rVV10 gives monoclinic WMoO6 (space group P21/m, no. 11) ((001) biaxial strain, ε = -1%) a volume of 12.8 Å³/atom.
WC gives hexagonal TaRuC2 (space group P-6, no. 174) a volume of 11.1 Å³/atom.
PBEsol predicts that cubic Mo6PtAl (space group Pm-3, no. 200) (uniaxial [111] strain of +0.75%) has a volume of 15.1 Å³/atom.
PBEsol predicts that Ga6N5P (space group Cm) (+1.5% uniaxial strain along [010]) has a volume of 12.7 Å³/atom.
PBEsol gives LiLaAg2 (space group P4/mmm) (+0.8% uniaxial strain along [110]) a volume of 22.3 Å³/atom.
PET-OMat-S (machine-learned potential) gives orthorhombic NiSi (space group Pmmn, no. 59) ((001) biaxial strain, ε = -0.75%) a volume of 11.4 Å³/atom. As measured, unstrained NiSi (Pnma) has a volume of 12.10 Å³/atom (diffraction).
LDA gives tetragonal LaNbO4 (space group P-4m2, no. 115) a volume of 12.0 Å³/atom. Measurements on LaNbO4 (C2/c) find a volume of 13.95 Å³/atom (diffraction).
PBEsol gives orthorhombic Pb3Si5 (space group Amm2, no. 38) a volume of 26.5 Å³/atom.
PET-OMat-S (machine-learned potential) gives wurtzite CdS (space group P63mc) a volume of 26.2 Å³/atom. When CdS (P63mc) is measured, the volume is 25.12 Å³/atom (diffraction).
PET-OMat-S (machine-learned potential) predicts that MnIrB2P2 (space group P1) (at 2 GPa) (remark: doubtful: this method may have relaxed the cell to another structure than the given one) has a volume of 11.2 Å³/atom.
PBEsol predicts that cubic Mg4PbSiO8 (space group F-43m, no. 216) has a volume of 10.8 Å³/atom.
PBEsol gives Zr2CN (space group Pm) a volume of 12.3 Å³/atom.
rev-vdW-DF2 gives trigonal WHfSe4 (space group P3m1, no. 156) a volume of 22.7 Å³/atom.
PET-OMAD-S+D3(BJ) (machine-learned potential) predicts that BiTeCl (space group P63mc) has a volume of 30.2 Å³/atom.
MACE-MPA-0 (machine-learned potential) predicts that Zn2SbTaAs4 (space group Pmm2) has a volume of 25.5 Å³/atom.
PBEsol predicts that cubic CuRh2O4 (space group Fd-3m, no. 227) (uniaxial [110] strain of -0.75%) has a volume of 10.9 Å³/atom. When unstrained CuRh2O4 (I41/amd) is measured, the volume is 10.76 Å³/atom (295 K, diffraction).
PBEsol predicts that NiAs-type CrSe (remark: not the ground state) has a volume of 17.1 Å³/atom. In the lab, it shows a volume of 17.97 Å³/atom (diffraction).
PBEsol predicts that orthorhombic RePtS2Te2 (space group Imm2, no. 44) ((100) biaxial strain, ε = +1%) has a volume of 23.5 Å³/atom.
SevenNet-l3i5 (machine-learned potential) gives monoclinic Sn3Ge2SiN8 (space group Pm, no. 6) (uniaxial [100] strain of -0.75%) a volume of 14.3 Å³/atom.
SevenNet-0 (machine-learned potential) gives Na2TaNbO6 (space group R3) a volume of 12.4 Å³/atom.
r2SCAN gives SrPbHf2O6 (space group P4/mmm) a volume of 14.0 Å³/atom.
PBE gives rhombohedral LaInO3 (space group R-3c, no. 167) (uniaxial [0001] strain of -1%) a volume of 14.6 Å³/atom. In experiments on unstrained LaInO3 (Pnma), the volume is 13.97 Å³/atom (295 K, diffraction).
PBEsol gives rhombohedral Sb ((0001) biaxial strain, ε = -2%) a volume of 29.3 Å³/atom. When unstrained Sb (R-3m) is measured, the volume is 29.99 Å³/atom (78 K, diffraction).
MACE-MPA-0 (machine-learned potential) gives trigonal LaYSc2O6 (space group P-3m1, no. 164) ((0001) biaxial strain, ε = -1%) a volume of 14.4 Å³/atom.